Calculated properties

In4B4As3P5 (Pmm2); PET-MAD-S 1.6 (machine-learned potential); bulk modulus: 93 GPa
Al4Sb3Bi (P-4m2); DFT-PBE; elastic Debye temperature θ_D: 257.2 K
CuAu-ordered CuInS2, +2% uniaxial strain along [100], other dimensions held; DFT-PBE; computed E_g: 0.00 eV; vs experimental value: unstrained CuInS2 (I-42d): band gap = 1.5 eV (optical absorption and thermoreflectance)
Hf2CSi (Pmc21); PET-OMAD-S (machine-learned potential) (remark: without LO-TO splitting); highest-frequency Γ mode without LO–TO splitting: 460 cm^-1
Rb3ZnCl5 (I4/mcm); HSE06@PBE; computed lowest direct band-gap energy E_dir: 5.780 eV
zinc-blende CdTe (F-43m), -0.8% uniaxial strain along [001]; DFT-PBE (remark: without LO-TO splitting); highest-frequency Γ mode without LO–TO splitting: 132 cm^-1; vs experimental value: unstrained CdTe (F-43m): highest zone-centre phonon = 141 cm⁻¹ (Raman scattering)
MoSSe, isolated sheet, -3% biaxial strain in its plane; PET-OMat-S (machine-learned potential) (remark: without LO-TO splitting); highest-frequency Γ mode without LO–TO splitting: 425 cm^-1
Pb3Si3N8 (R3); PBE+D3 (remark: doubtful: the gap is so narrow that the bands may be inverted); m_e*: 0.17 mₑ
2H-WSe2, -3% biaxial strain in the (0001) plane, other dimensions held; GFN1-xTB (tight binding); strain energy: 23.10 meV/atom; half-trace of the in-plane stress tensor (compression negative): -6.935 GPa
Mn2SeTe (P2/m), +3% uniaxial strain along [001]; PBEsol+U; maximum spin magnetic moment on a single atom: 4.555 μ_B
YAuO2 (P63/mmc), +3% biaxial strain in the (0001) plane, other dimensions held; DFT (LDA); computed lowest direct band-gap energy E_dir: 2.756 eV
LiAsO2 (P3m1), on the lattice of LiSbO2; PBE+D3(BJ); mean nearest-neighbour distance: 1.975 Å; mean bond length between the As site and its 4 nearest neighbours: 2.104 Å